Computed values

GGA-PBE gives LaAlH6 [R-3m] (+1% biaxial strain in the (0001) plane) (remark: without LO-TO splitting) a highest-frequency Γ mode without LO–TO splitting of 1593 cm-1.
GGA-PBEsol predicts that a sheet of As2Te3 (+1.6% biaxial strain in its plane) (remark: without LO-TO splitting) has a highest-frequency Γ mode without LO–TO splitting of 208 cm-1.
MACE-MPA-0 (machine-learned potential) predicts that CsNaNb2O6 [P4/mmm, tetragonal] (remark: without LO-TO splitting) has a highest-frequency Γ mode without LO–TO splitting of 783 cm-1.
GGA-PBEsol gives zincblende GeSi [F-43m, cubic] (+0.8% equibiaxial strain in (001)) (remark: without LO-TO splitting) a highest-frequency Γ mode without LO–TO splitting of 402 cm-1. In experiments on Si0.5Ge0.5 (diamond-type random alloy, Fd-3m), the highest zone-centre phonon is 490 cm⁻¹ (film, 300 K, Raman scattering).
GGA-PBE gives a sheet of Ga2TeSe (remark: without LO-TO splitting) a highest-frequency Γ mode without LO–TO splitting of 279 cm-1.
r²SCAN gives GaN6Sc5 [P-3m1, trigonal] (remark: without LO-TO splitting) a highest-frequency Γ mode without LO–TO splitting of 681 cm-1.
PET-MAD-S 1.6 (machine-learned potential) gives CSnVZr [Pmm2, orthorhombic] (remark: without LO-TO splitting) a highest-frequency Γ mode without LO–TO splitting of 677 cm-1.
PET-OMat-S (machine-learned potential) predicts that half-Heusler MnPtSn (remark: without LO-TO splitting) has a highest-frequency Γ mode without LO–TO splitting of 163 cm-1.
GFN1-xTB (tight binding) predicts that B3 aluminium phosphide (+2.4% equibiaxial strain in (110)) (remark: without LO-TO splitting) has a highest-frequency Γ mode without LO–TO splitting of 358 cm-1. Experimentally, unstrained AlP (F-43m) has a zone-centre TO phonon of 13.2 THz.
vdW-DF gives HfSSe [P3m1, trigonal] (+1.5% (0001) biaxial strain, out-of-plane dimension fixed) (remark: without LO-TO splitting) a highest-frequency Γ mode without LO–TO splitting of 281 cm-1.
SevenNet-0 (machine-learned potential) predicts that HfZr3O8 [P2] (remark: without LO-TO splitting) has a highest-frequency Γ mode without LO–TO splitting of 717 cm-1.
EDIP (force field) gives 2H-SiC [P63mc] (remark: without LO-TO splitting) a highest-frequency Γ mode without LO–TO splitting of 1093 cm-1. Measurements on SiC (3-layer polytype, F-43m) find a highest zone-centre phonon of 795 cm⁻¹ (Raman).
PET-OMat-S (machine-learned potential) gives CoNiSi3V [R3m, rhombohedral] (remark: without LO-TO splitting) a highest-frequency Γ mode without LO–TO splitting of 367 cm-1.
SevenNet-l3i5 (machine-learned potential) gives BiPb2TaO6 [Amm2] (remark: without LO-TO splitting) a highest-frequency Γ mode without LO–TO splitting of 786 cm-1.
GGA-PBEsol gives InMnH3 [R3m] (remark: without LO-TO splitting) a highest-frequency Γ mode without LO–TO splitting of 1277 cm-1.
GFN1-xTB (tight binding) predicts that hexagonal-diamond germanium (applied [11-20]–[0001] shear of +2.4%) (remark: without LO-TO splitting) has a highest-frequency Γ mode without LO–TO splitting of 232 cm-1. Experimentally, unstrained Ge (4-layer polytype, P63/mmc) has a highest zone-centre phonon of 299 cm⁻¹ (powder, Raman).